Simulation summary

Within DFT-r2SCAN, TaNb2SiC4 (P3m1) (P3m1 ordering, 40% unlike pairs) is found to have a DOS near E_F (about ±0.4 eV) of 0.395 states/eV per atom. Y9Al3SO2 (P-3m1) (under uniaxial strain of +0.75% in the [0001] direction) was studied in DFT-HSE06, where its DOS near E_F (about ±0.4 eV) equals 0.559 states/eV per atom. VCrB2 (Pm) was studied in DFT-r2SCAN, where its DOS near E_F (about ±0.4 eV) equals 0.498 states/eV per atom and its energy relative to the C2/m ordering equals -8.017 meV/atom. CrPt3 (I4/mmm) (up-down-up-down spin configuration) was studied in TM, where its DOS near E_F (about ±0.4 eV) equals 0.976 states/eV per atom, its highest spin moment of any atom equals 2.592 μ_B and its energy relative to the ferromagnetically initialized state equals -101.9 meV per Cr atom. In the lab, CrPt3 (Pm-3m) shows an ordered moment of 2.88 μB (for Cr, polarized neutron diffraction). Ti4CoNiAl5 (Pm) (under biaxial strain of -3% in the (010) plane, other dimensions fixed) was studied in BLYP, where its DOS near E_F (about ±0.4 eV) equals 0.599 states/eV per atom. Within rev-vdW-DF2, Nb4ZrC3 (P6_3/mmc) is found to have a DOS near E_F (about ±0.4 eV) of 0.566 states/eV per atom. Within optB88-vdW, Zn4Ga2N (I41/amd) is found to have a DOS near E_F (about ±0.4 eV) of 0.234 states/eV per atom. Mn2Pt10AsP (I4/mmm) (ferromagnetically ordered) was studied in DFT-PBEsol, where its DOS near E_F (about ±0.4 eV) equals 0.473 states/eV per atom, its spin polarisation near the Fermi level equals 38.68 % and its highest spin moment of any atom equals 3.938 μ_B. Within DFT-PBEsol, ScV2B6 (P6_3/mmc) is found to have a DOS near E_F (about ±0.4 eV) of 0.300 states/eV per atom, a Voigt–Reuss–Hill shear modulus of 250.9 GPa, a VRH Young's modulus of 570.1 GPa, a frequency of the highest optical mode at Γ in the computed cell of 958.6 cm⁻¹, an energy measured from that of the P6/mmm ordering with an unlike-pair fraction of 50% of -3.481 meV/atom and a ν_VRH of 0.136. Sn3Si5C6Ge2 (P3m1) was studied in DFT-HSE06, where its DOS near E_F (about ±0.4 eV) equals 0.090 states/eV per atom. Rh10SnGe5 (Pm) (-1.5% equibiaxial strain in (001)) was studied in DFT-HSE06, where its DOS near E_F (about ±0.4 eV) equals 0.378 states/eV per atom. Li7Nb12N24 (P-1) was studied in DFT-PBEsol, where its DOS near E_F (about ±0.4 eV) equals 0.168 states/eV per atom, its Voigt–Reuss–Hill shear modulus equals 43.02 GPa, its VRH Young's modulus equals 111.5 GPa, its ν_VRH equals 0.295, its isotropic aggregate V_P equals 5.505 km s⁻¹ and its polycrystalline transverse sound velocity equals 2.966 km s⁻¹. Hf3TaS2Te5Se (Pm) (under biaxial strain of +3% in the (010) plane, other dimensions fixed) was studied in rVV10, where its DOS near E_F (about ±0.4 eV) equals 0.420 states/eV per atom, its E_strained − E_unstrained equals 10.53 meV/atom and its average in-plane stress (σ_xx + σ_yy)/2 (tensile > 0) equals 1.847 GPa. WV3S4Se2Te2 (P3m1) (cell parameters taken from WMo3S4Se2Te2) was studied in rev-vdW-DF2, where its DOS near E_F (about ±0.4 eV) equals 0.523 states/eV per atom, its spin polarisation near the Fermi level equals -15.71 % and its highest spin moment of any atom equals 0.867 μ_B. FeNi2Co9N3 (P-3m1) was studied in DFT-r2SCAN, where its DOS near E_F (about ±0.4 eV) equals 0.879 states/eV per atom, its spin polarisation near the Fermi level equals -79.59 % and its highest spin moment of any atom equals 3.209 μ_B. Within DFT-PBEsol, U3O8 (Cmmm) (initial structure: C222) (remark: doubtful) is found to have a DOS near E_F (about ±0.4 eV) of 0.905 states/eV per atom and a spin polarisation near the Fermi level of 70.02 %.